Simulation summary

CuFePt$_6$ [Fm$\bar{3}$m] | r2SCAN | magnetic moment: 0.56 μ_B/atom; vs measured: CuFePt6 (alloy, Pm-3m): saturation moment per atom 0.5125 μB (5 K, SQUID magnetization at 5 T)
In$_2$MoO$_6$ [P2/c] | r2SCAN+rVV10 | magnetic moment: 0.00 μ_B/atom
BaReO3 [P63/mmc] | HSE06 | magnetic moment: 0.00 μ_B/atom
BCrF$_6$ [P2$_1$/m] | r2SCAN+U (remark: the magnetic order is undecided) | magnetic moment: 0.38 μ_B/atom